MgZn3O4 [P3m1], -1.6% biaxial strain in the (0001) plane | PBEsol+D3 | volume: 11.5 Å³ per atom
cinnabar mercury telluride, +1% biaxial strain in the (0001) plane | r2SCAN meta-GGA | volume: 33.5 Å³ per atom [expt.: unstrained HgTe (F-43m): volume = 33.70 Å³/atom (diffraction)]
Ti2Ni2GeSi [P2_1/m] | r2SCAN meta-GGA | volume: 13.4 Å³ per atom
Nb3W2Mo [P3m1], -1.6% uniaxial strain along [11-20] | PET-OMat-S (machine-learned potential) | volume: 17.0 Å³ per atom
NbZr3O8 [P-4m2], at 3 GPa | SevenNet-0 (machine-learned potential) | volume: 11.4 Å³ per atom
Ta5Nb [P2/m], +1.5% biaxial strain in the (001) plane | GGA-PBEsol | volume: 17.9 Å³ per atom
β-tin nitride | GGA-PBE | volume: 17.2 Å³ per atom
Ba2ZrTiO6 [P4/mmm], at 6 GPa | GGA-PBEsol | volume: 13.2 Å³ per atom
Bi4PO4Br [C2/m] | MACE-MPA-0 (machine-learned potential) | volume: 20.5 Å³ per atom
Ga2PAs [Cm], +1.5% uniaxial strain along [100] | GFN1-xTB (tight binding) | volume: 23.3 Å³ per atom
ScIn2GaN4 [Cmmm], +1.2% biaxial strain in the (001) plane | GGA-PBE | volume: 12.2 Å³ per atom
HfNb2N3 [P-3m1] | PW91 | volume: 11.1 Å³ per atom
Ti2SiGeO8 [Imm2], -3% biaxial strain in the (001) plane | GGA-PBEsol | volume: 9.1 Å³ per atom
ZrWMo4N6 [P3m1], -1.2% uniaxial strain along [1-100] | GGA-PBEsol | volume: 10.1 Å³ per atom
ZrPtS4 [P2/c] | PBE+D3(BJ) | volume: 20.1 Å³ per atom
Hf2PdH2 [I4/mmm], +1.5% biaxial strain in the (001) plane | GGA-PBE | volume: 12.7 Å³ per atom
cubic perovskite YAlO3 [Pm-3m], at 2.5 GPa | GGA-PBEsol | volume: 9.9 Å³ per atom [expt.: YAlO3 (P63/mmc) at ambient pressure: volume = 12.34 Å³/atom (diffraction)]
cubic perovskite potassium nickel trifluoride [Pm-3m], -0.75% biaxial strain in the (001) plane | GGA-PBE (remark: not the ground state) | volume: 13.3 Å³ per atom
BaSn2S3 [Cmcm] | GGA-PBEsol | volume: 29.1 Å³ per atom [expt.: BaSn2S3 (P21/m): volume = 26.70 Å³/atom (diffraction)]
LiHgO [C2/c], at 2.5 GPa | GGA-PBEsol | volume: 14.5 Å³ per atom
CuSeO4 [Cmcm] | SevenNet-0 (machine-learned potential) | volume: 12.7 Å³ per atom
ZrVSiN [R3m] | WC | volume: 13.3 Å³ per atom
ZnLu2O4 [I4/mmm] | GGA-PBEsol | volume: 11.9 Å³ per atom
HfSnO4 [Cmmm], +1.2% uniaxial strain along [001] | GGA-PBEsol | volume: 12.4 Å³ per atom